Compound & Symmetry & Method & V/N [A^3/atom] & lab value \\
\hline
hexagonal B3 Os4 W3 & P6$_{3}$mc, #186 & r2SCAN meta-GGA & 12.1 & - \\
monoclinic Ba2 Lu1 O6 U1 & P2$_{1}$/c, #14 & DFT (PBE) & 16.4 & - \\
trigonal Ga1 Sb1 Te1 Zn1 & P3m1, #156 & r2SCAN+rVV10 & 28.4 & - \\
cubic Mg1 N3 Sc3 & Pm$\bar{3}$m, #221 & DFT (PBE) & 12.9 & - \\
orthorhombic Cl2 V1 & Pmma, #51 & r2SCAN+rVV10 & 21.1 & - \\
N2S3O & Cc & r2SCAN+D4 & 18.4 & - \\
tetragonal Bi4 In5 Pb1 & I$\bar{4}$, #82 & r2SCAN meta-GGA & 38.5 & - \\
hexagonal Cu1 Sb3 Ti3 Zr2 & P6$_{3}$/mcm, #193 & r2SCAN+rVV10 & 18.8 & - \\
GdPa4N5 & P4/nmm & r2SCAN meta-GGA & 15.1 & - \\
cubic Bi1 Rh2 Y1 & Fm$\bar{3}$m, #225 & r2SCAN meta-GGA & 19.1 & - \\
Cs2CdCl4 & P21/m & DFT (PBE) & 40.4 & Cs2CdCl4 (I4/mmm): volume = 33.36 Å³/atom (diffraction) \\
monoclinic Cl6 Tc1 V1 & C2, #5 & HSE06+D3 & 21.8 & - \\